First-principles data

formula & symmetry & method & remark & result & measured \\
\hline
Ca1 H4 Yb1 & P21/m, #11 & hybrid DFT (HSE06) & - & calculated least direct gap 2.04 eV & - \\
Ba1 Cl1 O2 Sb1 & Cmcm, #63 & hybrid DFT (HSE06) & - & calculated least direct gap 4.05 eV & - \\
F2 I3 K1 Pb1 & I4mm, #107 & hybrid DFT (HSE06) & - & calculated least direct gap 2.34 eV & - \\
cesium chromium trichloride & Cmcm, #63 & hybrid DFT (HSE06) & - & calculated least direct gap 3.10 eV; density 3.25 g/cm³ & - \\
cubic perovskite cesium magnesium fluoride & - & hybrid DFT (HSE06) & - & calculated least direct gap 9.01 eV; density 4.77 g/cm³; energy above competing phases 65 meV/atom & - \\
F1 I1 Lu2 O2 & P4/nmm, #129 & HSEsol & - & calculated least direct gap 4.87 eV; calculated band gap with spin-orbit coupling 3.97 eV; density 8.35 g/cm³; energy above competing phases 22 meV/atom & - \\
TmBi2O4Br & P4/mmm & hybrid DFT (HSE06) & 4f levels left out & calculated least direct gap 2.82 eV & - \\
Cs2 Cu2 Se4 Zr1 & C222, #21 & r²SCAN+rVV10 & - & calculated least direct gap 2.14 eV & - \\
lutetium oxybromide & R-3m, #166 & DFT-PBE & - & calculated least direct gap 3.90 eV & - \\
Al(CO3)(OH) & Cc, #9 & hybrid DFT (HSE06) & - & calculated least direct gap 7.30 eV; density 2.33 g/cm³; energy above competing phases 37 meV/atom & - \\
silver orthovanadate & C2/c, #15 & r²SCAN+rVV10 & - & calculated least direct gap 1.43 eV & - \\
Be1 H3 Na1 & Pnma, #62 & DFT (r2SCAN) & - & calculated least direct gap 4.47 eV & - \\
B1 F5 Pb1 & P-421m, #113 & hybrid DFT (HSE06) & - & calculated least direct gap 6.64 eV & - \\
Cu1 N2 P1 & Pna21, #33 & r²SCANh & - & calculated least direct gap 3.44 eV; density 5.30 g/cm³; energy above competing phases 20 meV/atom & - \\
Be1 O4 Si1 Sr1 & P63, #173 & hybrid DFT (HSE06) & - & calculated least direct gap 6.32 eV & - \\
B2 Ca1 O6 Si1 & P1, #1 & hybrid DFT (HSE06) & - & calculated least direct gap 7.10 eV; density 3.09 g/cm³; energy above competing phases 90 meV/atom & - \\
Janus SnSeS & P3m1, #156 & hybrid DFT (HSE06) & - & calculated least direct gap 2.19 eV & - \\
Cs1 In1 Sn2 Te6 & P-31m, #162 & HSEsol & - & calculated least direct gap 0.81 eV; density 5.00 g/cm³; energy above competing phases 71 meV/atom & - \\
ordered K1.5Na0.5O & P4/nmm, #129 & hybrid DFT (HSE06) & - & calculated least direct gap 3.24 eV; density 2.42 g/cm³; energy above competing phases 38 meV/atom & - \\
Hg1 Se4 Sn1 Tl2 & I-42m, #121 & HSEsol & - & calculated least direct gap 0.99 eV; density 7.89 g/cm³; energy above competing phases -12 meV/atom & band gap 1.26 eV, density 7.7871 g/cm³ (tetragonal, X-ray density) \\
Ba1 Rb1 Sb1 & P63/mmc, #194 & r²SCAN+rVV10 & - & calculated least direct gap 1.03 eV & - \\
Pt2SeBr2 & I41/amd & hybrid DFT (HSE06) & - & calculated least direct gap 2.42 eV & - \\
Au2 F15 Sc3 & P-1, #2 & r²SCAN+rVV10 & - & calculated least direct gap 2.76 eV & - \\
Ca1 Mg5 P4 & P-3m1, #164 & hybrid DFT (HSE06) & - & calculated least direct gap 2.79 eV & - \\
berdesinskiite (TiV2O5) & - & DFT (r2SCAN) & - & calculated least direct gap 0.50 eV & - \\
Cd3 Cs2 K1 P3 & P-62m, #189 & hybrid DFT (HSE06) & - & calculated least direct gap 0.96 eV & - \\
tetragonal BaCu2S2 & - & hybrid DFT (HSE06) & - & calculated least direct gap 1.44 eV & BaCu2S2 (α, Pnma): band gap 2.3 eV \\
Ag1 Bi1 Na2 & Cmcm, #63 & hybrid DFT (HSE06) & - & calculated least direct gap 1.02 eV & - \\
As1 K1 Mn4 Se3 & Pmc21, #26 & DFT (r2SCAN) & - & calculated least direct gap 1.65 eV & - \\
LiVO2F2 & P21 & r²SCAN+U & - & calculated least direct gap 2.78 eV & - \\
Cs5Lu3Cr2S10 & R-3m & r²SCAN+rVV10 & - & calculated least direct gap 1.82 eV & - \\
Li5 S1 Sb1 & P4/mmm, #123 & r²SCANh & - & calculated least direct gap 2.19 eV; calculated band gap with spin-orbit coupling 1.43 eV; density 2.68 g/cm³; energy above competing phases 57 meV/atom & - \\